First-principles data

crystal & symmetry & system & lab value & method & remark & result \\
\hline
Cs₃Sm₇Te₁₂ & Pmn2₁ & - & - & HSEsol & 4f moments left out & magnetic moment 0.00 μB/atom \\
Ga₂O₃ & Im-3m & - & Ga2O3 (alpha, R-3c): density 6.44 g/cm³; Ga2O3 (β, monoclinic, C2/m): cohesive energy 4.9031 eV per atom (0 K) & r²SCAN & - & density 5.71 g/cm³; energy above competing phases 205 meV/atom; cohesive energy 4.72 eV/atom \\
Ba3Mo2O7 & I4/mmm & - & - & r2SCAN+U & - & volume 15.1 Å³/atom \\
VOF & P2/m & - & - & r2SCAN+U & - & energy above competing phases 54 meV/atom \\
SrFe₂O₅ & C2/c & - & - & r2SCAN+U & - & magnetic moment 0.00 μB/atom \\
BaAu2GeS4 & C2221 & - & - & r²SCAN & - & volume 24.9 Å³/atom \\
Ba3Sm4O9 & R3 & - & - & the Hubbard-I limit (on PBEsol, with multiplets scaled to measurement) & - & f ion's valence in the Hubbard-I limit 3; energy to bring an electron from the filled bands into the f shell, in the Hubbard-I limit 4.3 eV \\
ZrFe₄P₂ & P4₂/mnm & - & - & r²SCAN & - & computed band gap 0.00 eV \\
ScZn₂Ga & Cm & - & - & r²SCAN & - & formation energy -0.45 eV/atom \\
BaZnSb₂O₅ & C2/c & - & - & the learned potential PET-MAD, at its own relaxed structure and not DFT's & - & volume in a learned potential, at its own relaxed structure 18.49 Å³ per atom; formation energy in a learned potential, at its own relaxed structures -1.872 eV per atom; energy above rivals in a learned potential, at its own relaxed structures 33 meV per atom \\
Hg₉(AsO₄)₄ & R3c & - & - & HSE & - & computed band gap 3.05 eV \\
HfW2O6 & Pbcn & - & - & r²SCAN & - & magnetic moment 0.00 μB/atom \\
Li₂HgSnSe₄(010) & Pmn2₁ & - & - & r2SCAN+rVV10 & - & surface energy 0.29 J/m2 \\
BaAu₃GaS₄ & C222₁ & - & - & r²SCAN & - & computed band gap 2.08 eV \\
Ti₃CrC₄ & Pm-3m & double counting: fixed, bands: r2scan, kelvin: 600 & - & r2SCAN+DMFT at 600 K with a fixed double counting & - & magnetic ions' share of the states at the poorer edge of the gap by DMFT, taken as 0 if there is no gap or a wide band sets it 0.00 % \\
Y2O3 & P6122 & - & Y2O3 (Ia-3): cohesive energy 7.21 eV per atom (with the zero-point motion left in, extrapolated to 0 K, from enthalpies of formation and atomisation); Y2O3 (cubic, Ia-3): density 5.03 g/cm³ (theoretical density) & r²SCAN & - & density 3.67 g/cm³; cohesive energy 6.89 eV/atom \\